Simulation summary

GW (G0W0 from r2SCAN) predicts that BaCu2O2 in I41/amd has a calculated band gap Eg of 2.02 eV.

TASK gives SrCaCd2O4 in I4/mmm (on the lattice of SrCaCu2O4) a calculated band gap Eg of 0.00 eV.

PBEsol+DMFT predicts that Mn3Fe2Co3 in Pmm2 has a calculated band gap Eg of 0.00 eV.

mTASK gives Zn2HgSe2Te in Cm a calculated band gap Eg of 1.41 eV.

GW (G0W0 from r2SCAN) predicts that Sn3HfSSe7 in Cm (uniaxial strain ε = +1% along [010]) has a calculated band gap Eg of 0.61 eV.

DFT-LDA predicts that Ag8Pd in P-3m1 has a calculated band gap Eg of 0.00 eV.

TPSS gives Rb3RhH6 in Fm-3m a calculated band gap Eg of 3.20 eV.

LDA+U predicts that AgAlOSe in P4/nmm has a calculated band gap Eg of 0.00 eV.

evGW0@r2SCAN predicts that Cd4GeSiO8 in P2/m (+2.4% biaxial strain in the (010) plane) has a calculated band gap Eg of 1.76 eV.

optB88-vdW gives CuTi2Te4 in C2/m a calculated band gap Eg of 0.00 eV.

M06-HF gives magnesium tetraboride (MgB4) in Pnma ((100) in-plane biaxial strain of -1.2%) a calculated band gap Eg of 4.16 eV.

DFT (PBEsol) predicts that chromium diantimonide (CrSb2) in Pnn2 (uniaxial strain ε = +1% along [100]) has a calculated band gap Eg of 0.00 eV. Experimentally, unstrained CrSb2 (Pnnm) has a band gap of 0.1 eV (single crystal, activated resistivity).

DFT (PBEsol) predicts that antiperovskite Sc3InN (pressure: 6 GPa) has a calculated band gap Eg of 0.00 eV.

r2SCAN meta-GGA predicts that AgCd5 in I4/mcm has a calculated band gap Eg of 0.00 eV.

HSE06 hybrid DFT gives CoRuCuAl2 in P4mm (shear strain of +5.4% between the [001] and [100] directions) a calculated band gap Eg of 0.00 eV.

PBEsol+D3 predicts that Ga4AlInN6 in Cmmm (uniaxial strain ε = -0.8% along [001]) (remark: doubtful: the gap is so narrow that the bands may be crossed or inverted) has a calculated band gap Eg of 0.09 eV.

HSE06+D3(BJ) gives AlGaPbBr6 in R3 (uniaxial strain ε = +0.5% along [11-20]) a calculated band gap Eg of 3.60 eV.

PBEsol+DMFT gives Ti2AlN MAX phase (uniaxial strain ε = +0.8% along [0001]) a calculated band gap Eg of 0.00 eV. Measurements on unstrained Ti2AlN (MAX phase, P63/mmc) find a band gap of 0 eV (a metal, no gap).

HISS predicts that Ti2TaV3C4 in P-3m1 (at 8 GPa) (remark: doubtful: the cell isn't fully relaxed) has a calculated band gap Eg of 0.00 eV.

HSE06 hybrid DFT predicts that CuAgB2Se4 in I-4 ((001) in-plane biaxial strain of +1%) has a calculated band gap Eg of 2.62 eV.

B3PW91 predicts that alpha-Y2Si2O7 in P-1 (+1% uniaxial strain along [001]) has a calculated band gap Eg of 6.85 eV.

HSE03 gives CaAgBi in P4/nmm a calculated band gap Eg of 0.00 eV.

CAM-B3LYP gives C16H11ClO in P1 ((001) in-plane biaxial strain of +1%) a calculated band gap Eg of 5.80 eV.

SCAN gives Ti7Mn2 in C2/m a calculated band gap Eg of 0.00 eV.